PET-OMAD-S (machine-learned potential) predicts that scandium yttrium gallium nitride (ScY2Ga2N5) (No. 44) (remark: without LO-TO splitting) has a highest optical phonon frequency at Γ of 643 cm^-1.

PET-MAD-S 1.6 (machine-learned potential) predicts that ZrV2C2 (Immm) (remark: without LO-TO splitting) has a highest optical phonon frequency at Γ of 648 cm^-1.

MACE-MPA-0 (machine-learned potential) predicts that PdCuPTe2 (No. 36) (remark: without LO-TO splitting) has a highest optical phonon frequency at Γ of 278 cm^-1.

SevenNet-l3i5 (machine-learned potential) gives barium tantalum arsenide (BaTaAs2) (No. 194) (remark: without LO-TO splitting) a highest optical phonon frequency at Γ of 195 cm^-1.

DFT-r2SCAN gives AuCuBrI (No. 156) (remark: without LO-TO splitting) a highest optical phonon frequency at Γ of 176 cm^-1.

PET-OMAD-S (machine-learned potential) predicts that barium germanide (Ba4Ge) (No. 87) (remark: without LO-TO splitting) has a highest optical phonon frequency at Γ of 119 cm^-1.

HISS gives lead titanium hydride (PbTiH4) (No. 166) (remark: without LO-TO splitting) a highest optical phonon frequency at Γ of 1600 cm^-1.

DFT-PBEsol predicts that MgGeO3 (Pbca) (-1.5% biaxial strain in the (001) plane) (remark: without LO-TO splitting) has a highest optical phonon frequency at Γ of 900 cm^-1. When unstrained MgGeO3 (Pbca) is measured, the highest zone-centre phonon is 903 cm⁻¹ (powder, micro-Raman spectroscopy).

DFT-PBEsol predicts that La2PtAuGa4Al8 (No. 139) (remark: without LO-TO splitting) has a highest optical phonon frequency at Γ of 358 cm^-1.

DFT-PBEsol gives scandium zirconium titanium silicide (ScZr4TiSi4) (No. 83) (remark: without LO-TO splitting) a highest optical phonon frequency at Γ of 413 cm^-1.

MACE-MPA-0 (machine-learned potential) predicts that CsHBr2 (No. 140) (remark: without LO-TO splitting) has a highest optical phonon frequency at Γ of 770 cm^-1.

DFT-PBEsol gives rubidium silver lanthanum chloride (Rb2AgLaCl6) (No. 225) (on the lattice of Cs2AgLaCl6) (remark: without LO-TO splitting) a highest optical phonon frequency at Γ of 289 cm^-1.

r2SCAN+D3(BJ) predicts that CH4 (No. 217) (at 0.5 GPa) (remark: without LO-TO splitting) has a highest optical phonon frequency at Γ of 3160 cm^-1.

r2SCAN+D3(BJ) predicts that SiCl2F3I (No. 64) (at 0.5 GPa) (remark: without LO-TO splitting) has a highest optical phonon frequency at Γ of 1024 cm^-1.

SevenNet-0 (machine-learned potential) gives CaYB2O6 (No. 148) (remark: without LO-TO splitting) a highest optical phonon frequency at Γ of 1064 cm^-1.

MACE-MPA-0 (machine-learned potential) gives Cr7Sn intermetallic (No. 200) (remark: without LO-TO splitting) a highest optical phonon frequency at Γ of 268 cm^-1.

DFT-r2SCAN predicts that a two-dimensional (2D) nanosheet of As5P (remark: doubtful: it relaxed to a cell whose proportions differ from the given one's by over 8%; without LO-TO splitting) has a highest optical phonon frequency at Γ of 373 cm^-1.

MACE-MPA-0 (machine-learned potential) gives cesium yttrium sulfide (CsY5S8) (No. 12) (remark: without LO-TO splitting) a highest optical phonon frequency at Γ of 325 cm^-1.

PET-OMAD-S+D3(BJ) (machine-learned potential) gives cesium thallium rhodium chloride (Cs2TlRhCl6) (No. 225) (remark: without LO-TO splitting) a highest optical phonon frequency at Γ of 316 cm^-1.

MACE-MPA-0 (machine-learned potential) gives Pt2SnSi2 (P63/mmc) (remark: without LO-TO splitting) a highest optical phonon frequency at Γ of 314 cm^-1.

PET-OMat-S (machine-learned potential) gives niobium vanadium germanide (NbV3Ge8) (No. 71) (remark: without LO-TO splitting) a highest optical phonon frequency at Γ of 254 cm^-1.

MACE-MPA-0 (machine-learned potential) predicts that Al3Ga4P6As (No. 160) (remark: without LO-TO splitting) has a highest optical phonon frequency at Γ of 438 cm^-1.

MACE-MPA-0 (machine-learned potential) gives Co2Pd3 intermetallic (No. 12) (remark: without LO-TO splitting) a highest optical phonon frequency at Γ of 202 cm^-1.

DFT-HSE06 gives TiCoCuAl intermetallic (No. 216) (remark: without LO-TO splitting) a highest optical phonon frequency at Γ of 317 cm^-1.